{"compound": "NiMo3Se8", "space_group": "R-3", "method": "PBEsol+SOC", "remark": "doubtful", "theoretical bandgap energy [eV]": 0.00}
{"compound": "AuNi₂", "space_group": "Fd-3m, #227", "method": "HSE06", "theoretical bandgap energy [eV]": 0.00}
{"compound": "AuCuGeSe₄Zn", "space_group": "I-4, #82", "system": "constrained to the CuAuZnGeS₄ lattice", "method": "HSE06", "theoretical bandgap energy [eV]": 1.18}
{"compound": "AlAuS₂", "space_group": "I-42d, #122", "method": "HSE06", "theoretical bandgap energy [eV]": 1.91}
{"compound": "ordered Sc₀.₅In₀.₅N", "space_group": "P-4m2, #115", "system": "+1.5% axial strain along [001] at fixed cross-section", "method": "sX-LDA", "theoretical bandgap energy [eV]": 1.79}
{"compound": "H₂K₂STe", "space_group": "Cm, #8", "method": "HISS", "theoretical bandgap energy [eV]": 2.07}
{"compound": "potassium auride (KAu)", "space_group": "P-6m2, #187", "method": "HSE06", "theoretical bandgap energy [eV]": 1.82}
{"compound": "Sc2PSe", "space_group": "P4/mmm", "method": "HSE06", "theoretical bandgap energy [eV]": 0.00}
{"compound": "MgO₆PbTi₂", "space_group": "Pmm2, #25", "method": "HSE06", "theoretical bandgap energy [eV]": 4.09}
{"compound": "AgAlCu₂", "space_group": "P4mm, #99", "method": "HSE12s+SOC", "theoretical bandgap energy [eV]": 0.00}
{"compound": "Au₂BaP₄", "space_group": "Fddd, #70", "system": "-1% equibiaxial strain in (010)", "method": "evGW0@r2SCAN", "remark": "doubtful: the k-points may have missed a band edge, or a crossing of bands", "theoretical bandgap energy [eV]": 0.72}
{"compound": "Cd₂Cs₂SSe₂", "space_group": "C2/m, #12", "system": "-1% equibiaxial strain in (100)", "method": "r2SCAN", "theoretical bandgap energy [eV]": 1.84}
{"compound": "Cd3ZnS4", "space_group": "R3m", "method": "HSE06", "theoretical bandgap energy [eV]": 2.26}
{"compound": "CuIn3P2S2", "space_group": "P-4m2", "method": "HSE06", "theoretical bandgap energy [eV]": 1.08}
{"compound": "α-PbO", "space_group": "P4/nmm", "experiment": "band gap = 1.94 eV (an indirect gap, at 300 K, by optical absorption, on a single crystal)", "method": "B3LYP", "theoretical bandgap energy [eV]": 2.43}
{"compound": "rock-salt zirconium nitride", "space_group": "Fm-3m, #225", "system": "under uniaxial strain of -1.2% in the [001] direction", "experiment": "unstrained ZrN (NaCl type, Fm-3m): band gap = 0 eV (a metal, no gap)", "method": "HSEsol", "theoretical bandgap energy [eV]": 0.00}